formula	symmetry	system	theory	remark	volume [Å^3/atom]	measured
LaRu3B2	P6/mmm	-	r2SCAN	-	13.6	volume = 13.63 Å³/atom (diffraction)
rubidium magnesium chloride	Pm-3m	biaxial ε∥ = -1%, (110) plane	PBEsol	-	24.2	unstrained RbMgCl3 (P63/mmc): volume = 25.54 Å³/atom (diffraction)
SC16 GaAs	Pa-3	+2.25% biaxial strain in the (111) plane	r2SCAN	-	21.8	unstrained GaAs (F-43m): volume = 22.59 Å³/atom (diffraction)
LaInSi2	P-3m1	-4.5% biaxial strain in the (11-20) plane	SCAN+rVV10	-	22.3	-
In5As4Sb	R3m	-	optB88-vdW	-	30.8	-
CuAl4	R-3m	-	PBEsol	-	15.1	-
TaW4Nb	Cmm2	-	vdW-DF2	-	17.7	-
W3MoS8	Pmm2	-	HSE06+D3(BJ)	-	16.7	-
FeGe3Se2Te2	Cm	-	PBEsol	not the ground state	22.0	-
BeSiP2	I-42d	-	MS-B86bl	-	16.9	-
BaAlGaSn2	I-4m2	-	PBEsol	-	27.1	-
Hf8Ag2CuNi	I4/mmm	-	vdW-DF-cx	-	18.9	-
SnGe2Si2	Imm2	-	HSE06	-	23.9	-
CoBiS	Pmn21	biaxial ε∥ = +2.25%, (010) plane	PBEsol	-	18.0	-
NaLi2BiI6	R3	-	PET-OMat-S (machine-learned potential)	-	36.8	-
CsCaCO3F	P-6m2	-	SCAN+rVV10	-	15.9	CsCaCO3F (P-62m): volume = 16.19 Å³/atom (293 K, diffraction)
BaZrCu	P4/nmm	-	optB88-vdW	-	27.3	-
delafossite copper gallium oxide	-	at 7.5 GPa	PBEsol+D3	-	10.4	CuGaO2 (R-3m) at ambient pressure: volume = 11.32 Å³/atom (diffraction)
HfTi2	P-6m2	-	HSE06	-	18.7	-
Ta2CN	Amm2	-	r²SCAN+rVV10	-	11.7	-
CrCo3	Pm-3m	-	PBEsol	-	10.1	-
Rh3Ga2Al	P4/mmm	-	BEEF-vdW	-	14.0	-
NaLiAg2HfS4	P-42m	-	PBEsol	-	24.0	-
InGaMo2O8	P-3m1	-	PBEsol	-	16.5	-
Cu2ZnSnSeTe3	Cm	biaxial ε∥ = +3%, (001) plane	HSEsol	-	27.1	-
ZnGe	C2/m	-	r2SCAN	doubtful: it relaxed to a cell whose proportions differ from the given one's by over 8%	19.3	-
bismuth indate	R3c	-	MACE-MPA-0+D3(BJ) (machine-learned potential)	-	14.6	BiInO3 (Pna21): volume = 13.99 Å³/atom (diffraction)
CaRhNiSi2	I-4m2	uniaxial strain ∥ [110]: +1.2%	PBEsol	-	15.7	-
Cd3PFI2	Pm	-	AM05	-	32.6	-
LaPdSi	P-6m2	-	r²SCAN+SOC	-	22.5	-
strontium zinc oxide	Pnma	at 4 GPa	HSE06	-	13.3	SrZnO2 (Pnma) at ambient pressure: volume = 13.90 Å³/atom (diffraction)
Ca3SSe2	P-3m1	-	r2SCAN	-	25.2	-